Within hybrid DFT (HSE06), a nanosheet of r-boron nitride (4-layer slab) is found to have a calculated smallest valence-to-conduction band gap at the same k-point of 5.645 eV. In experiments on BN (hexagonal (layered), P63/mmc), the smallest direct gap is 6.42 eV (film, 300 K, photocurrent excitation spectroscopy). The (101) surface of rutile titanium dioxide (12.5 Å slab) was studied in DFT-PBE, where its conduction band minimum below the vacuum level equals 4.64 eV. As measured, TiO2 (rutile, P42/mnm) has an electron affinity of 4 eV. A neutral vacancy on the oxygen sublattice (site 6 of 8) in ordered Hf0.25Ti0.75O2 [Pm] (24 atoms per supercell) was studied in HSE03, where its calculated width of the largest electronic gap close to E_F equals 3.039 eV and its calculated occupied-unoccupied gap equals 1.009 eV. Within DFT (r2SCAN), a nanosheet of monoclinic indium monoselenide (2-layer slab) is found to have a m_e* of 0.35 m0. A neutral vacancy on the lithium sublattice (site 1 of 2) in Li2FeNiO4 [I-4m2] (32 atoms per supercell, pure elements as reference) was studied in DFT (LDA), where its ΔE_f equals 3.11 eV. Within DFT-PBE, the (010) surface of Be3ZnSTeSe2 [Cm] (11.4 Å slab) is found to have an ionization potential of 5.83 eV. Within DFT-PBE, a slab model of the (100) surface of CaCO (roughly 9 Å in thickness, outermost C sites occupied by Si) is found to have a DOS near E_F (about ±0.2 eV) of 0.550 states/eV per atom. Within DFT (LDA), lead at the indium position (site 1 of 3) in ordered In0.75Ga0.25Se [P3m1] (8.33% Pb doping) (remark: doubtful: the moment doesn't fit the electron count, so bands are partly filled on this k-mesh) is found to have a total magnetic moment per cell of 0.554 μ_B and a largest single-site spin moment (m_max) of 0.058 μ_B. The (11-20) surface of Ga2AlN3 [P3m1] (4.8 Å film) was studied in DFT-PBE, where its conduction band minimum below the vacuum level equals 4.13 eV. Within DFT-PBEsol, P substituting for S in defect chalcopyrite CdGa2S4 [I-4] (1 in 20) is found to have a lattice constant a of 5.526 angstrom, a cell length c of 10.22 angstrom, a doped-site bond distance d_avg, averaged over the 3 nearest neighbours of 2.378 angstrom and a relative variation of the volume per atom of 0.465 %. Within HSE06+D3(BJ), a nanosheet of cadmium iodide [R3m] (3-layer slab) is found to have an ionization potential of 6.92 eV. Within HSE06@PBE, xenotime-type lutetium phosphate is found to have a calculated smallest valence-to-conduction band gap at the same k-point of 8.028 eV. Experimentally, it has a band gap of 8.3 eV. Within vdW-DF, a nanosheet of MoSn2S6 [C2/m] (1 layer thick) is found to have a DOS near E_F (about ±0.2 eV) of 0.452 states/eV per atom, a spin polarization P close to the Fermi level of 46.95 % and a largest single-site spin moment (m_max) of 0.765 μ_B. Within rev-vdW-DF2, a nanosheet of ordered InTe0.5Se0.5 [P6_3mc] (3-layer slab) is found to have a calculated electronic band gap of 0.44 eV. Within rVV10, a nanosheet of MgSiTe3 [R3m] (2-layer slab) is found to have an average distance from each atom to its closest neighbor of 2.823 angstrom, a distance between the outermost atomic planes of 17.43 angstrom and a mean interlayer distance of 10.36 angstrom. The (100) surface of yttrium tetraboride [P4/mbm] (3.5 Å slab) was studied in DFT (r2SCAN) (remark: doubtful: it includes the strain energy of another functional's geometry), where its specific surface energy equals 2.13 J/m^2.